We ran DFT (r2SCAN) on BaMg3La2 (P4/mmm) (-1.5% uniaxial strain along [110]) and found that its volume is 34.4 Å³/atom. We ran DFT (r2SCAN) on La5YAu4Li2 (I4mm) and found that its volume is 27.4 Å³/atom. We ran DFT (PBEsol) on C2IrLa (No. 63) and found that its volume is 14.1 Å³/atom. We ran DFT (LDA) on AsGa2N (No. 156) (-0.5% biaxial strain in the (0001) plane) and found that its volume is 16.1 Å³/atom. We ran DFT (PBEsol) on AuY (No. 63) and found that its volume is 23.1 Å³/atom. In experiments on AuY (Pm-3m), the volume is 22.54 Å³/atom (diffraction). We ran r2SCAN+D3(BJ) on 3R-InSe and found that its volume is 29.6 Å³/atom. When Cd3S2Te4Zn3 (No. 8) (+1.5% biaxial strain in the (001) plane) is calculated with PET-OMAD-S (machine-learned potential), the volume is 28.3 Å³/atom. When CaCu4P2 (No. 166) is calculated with hybrid DFT (HSE06), the volume is 15.1 Å³/atom. When BiBr6CsIn2 (No. 146) is calculated with r2SCAN+SOC, the volume is 41.5 Å³/atom. We ran DFT (PBEsol) on GeMgN2 (No. 160) (+1% uniaxial strain along [0001]) and found that its volume is 12.1 Å³/atom. We ran GFN1-xTB (tight binding) on C4SiTiV2 (No. 156) (+2.25% uniaxial strain along [0001]) and found that its volume is 11.1 Å³/atom. We ran hybrid DFT (HSE06) on CdMg4O6Zn (No. 12) and found that its volume is 10.0 Å³/atom.